Simulation summary

filled skutterudite Fe₄GdP₁₂ / PBE+U / cell length a: 7.793 Å [experiment: a = 7.795 Å (X-ray diffraction)]
quadruple perovskite BiMn₇O₁₂ (Cm, monoclinic) / PBE+U / cell length a: 10.72 Å / b: 7.533 Å / c lattice constant: 7.612 Å / β (conventional cell): 134.6 deg [experiment: a = 7.545, c = 7.536 Å (monoclinic quadruple perovskite, 300 K, Im setting, neutron powder diffraction, on the paper's own axes)]
LaMnSi2 (Cmcm), +1.2% biaxial strain in the (100) plane / PBE / cell length a: 4.119 Å / b: 17.94 Å / c lattice constant: 4.074 Å / mass per unit volume: 5.516 g cm⁻³ / avg. NN distance rNN: 2.581 Å / smallest first-neighbour distance of manganese: 2.389 Å [experiment: LaMnSi2 (Cmcm): a = 4.191, b = 17.68, c = 4.073 Å (293 K, diffraction, on the paper's own axes)]
hexagonal Li₃Sb (P6₃/mmc, hexagonal), external pressure of 4.5 GPa / PBEsol / cell length a: 4.471 Å / c lattice constant: 7.893 Å / mass per unit volume: 3.465 g cm⁻³ / avg. NN distance rNN: 2.564 Å / smallest first-neighbour distance of lithium: 2.547 Å / longest Li bond length in the first coordination shell: 2.937 Å [experiment: Li3Sb (P63/mmc) at ambient pressure: a = 4.689, c = 8.328 Å; Li3Sb (hexagonal, P63/mmc) at ambient pressure: density 2.96 g/cm³ (calculated density)]
GeN₂Tl (P6₃/mmc, hexagonal), external pressure of 1.5 GPa / PBEsol / cell length a: 3.531 Å / c lattice constant: 11.77 Å / mass per unit volume: 7.973 g cm⁻³ / avg. NN distance rNN: 1.903 Å / smallest first-neighbour distance of thallium: 2.362 Å / longest Tl bond length in the first coordination shell: 2.362 Å
SSbTe₂Y₂ (P3̄m1, trigonal) / r²SCAN / cell length a: 3.991 Å / c lattice constant: 12.25 Å / mass per unit volume: 5.765 g cm⁻³ / avg. NN distance rNN: 2.984 Å
HfO₆Pb₂Ti (Amm2, orthorhombic) / PBEsol / cell length a: 7.922 Å / b: 5.733 Å / c lattice constant: 5.874 Å / mass per unit volume: 9.171 g cm⁻³ / avg. NN distance rNN: 2.018 Å
MoW₄ (C2/m, monoclinic), +0.8% biaxial strain parallel to (100) / PBEsol / cell length a: 12.90 Å / b: 4.485 Å / c lattice constant: 2.758 Å / mass per unit volume: 17.47 g cm⁻³ / avg. NN distance rNN: 2.711 Å / smallest first-neighbour distance of molybdenum: 2.711 Å